DFT results

formula & space group & theory & formation enthalpy [eV atom⁻¹] & experiment \\
\hline
ThVO4F & P21/c & r2SCAN meta-GGA & -3.43 & - \\
Co$_{7}$Mo$_{9}$N$_{16}$ & P-3m1, trigonal & r2SCAN meta-GGA & -0.36 & - \\
LuScNi2Sn & Pmmn & r2SCAN meta-GGA & -0.57 & - \\
KAl(SO4)2 & P-3 & DFT (PBE) & -1.86 & - \\
Th2RuC2 & I4/mmm & r2SCAN meta-GGA & -0.35 & - \\
CeRh$_{3}$Si$_{2}$ & Imma, orthorhombic & r2SCAN meta-GGA & -1.10 & - \\
Sb$_{2}$O$_{3}$ & Cmc2$_{1}$, orthorhombic & r2SCAN+rVV10 & -1.43 & Sb2O3 (phase not stated): formation enthalpy -708.8 kJ/mol (298 K) \\
WOs3 & P63/mmc & DFT (PBE) & -0.06 & - \\
Sc$_{2}$FeSi$_{2}$ & Immm, orthorhombic & r2SCAN meta-GGA & -0.67 & - \\
ordered K$_{0.5}$Na$_{0.5}$S & P6$_{3}$/mmc, hexagonal & r2SCAN+rVV10 & -1.06 & - \\
ZnLi2B2O5 & P2_1 & HSE06 hybrid DFT & -2.27 & - \\
Ca(O$_{2}$)$_{2}$ & P4$_{2}$/n, tetragonal & r2SCAN meta-GGA & -1.16 & - \\
Mo$_{2}$CH & R-3m, rhombohedral & r2SCAN meta-GGA & -0.12 & - \\
RbTe$_{6}$ & C2/c, monoclinic & r2SCAN+rVV10 & -0.31 & - \\
KMn$_{3}$AsTe$_{2}$ & C2/m, monoclinic & r2SCAN meta-GGA & -0.71 & - \\
K4BeP2 & R-3m & HSE06 hybrid DFT & -0.43 & - \\
Th$_{3}$As$_{4}$ & I-43d, cubic & r2SCAN meta-GGA & -1.55 & - \\
ordered Ba$_{0.5}$Ca$_{0.5}$H$_{3}$N & Pm, monoclinic & r2SCAN meta-GGA & -0.60 & - \\
YCoB$_{4}$ & Cmcm, orthorhombic & r2SCAN meta-GGA & -0.53 & - \\
AlMoO4 & C2/m & r2SCAN+U & -2.53 & - \\
Mg2AlSi2N5 & P1 & r2SCAN meta-GGA & -1.39 & - \\
Lu3PdAl5 & P-62m & r2SCAN meta-GGA & -0.69 & - \\
Li$_{2}$Cu$_{3}$SiP & Cmcm, orthorhombic & r2SCAN meta-GGA & -0.24 & - \\
KLuHgF$_{6}$ & P-6, hexagonal & r2SCAN meta-GGA & -3.17 & - \\
AgCoF$_{3}$ & Imma, orthorhombic & r2SCAN meta-GGA & -1.81 & - \\
VMnNi$_{6}$ & P4/mmm, tetragonal & r2SCAN+rVV10 & -0.21 & - \\
CaCO$_{3}$ & P321, trigonal & r2SCAN meta-GGA & -2.42 & CaCO3 (R-3c): formation enthalpy -1208 kJ/mol (298.15 K, Holland-Powell assessment of calorimetry and phase equilibria) \\
Li$_{3}$Ni$_{2}$Cr$_{3}$S$_{8}$ & P-3m1, trigonal & r2SCAN+rVV10 & -1.06 & - \\
CaLu$_{2}$ZrN$_{4}$ & Fmm2, orthorhombic & r2SCAN meta-GGA & -1.88 & - \\
Sb4As2Te3 & P-3m1 & r2SCAN+rVV10 & -0.05 & - \\
Na2Mg(CO3)2 & R-3 & r2SCAN meta-GGA & -2.04 & - \\
FrCoFeO$_{4}$ & F-43m, cubic & r2SCAN+U & -1.39 & - \\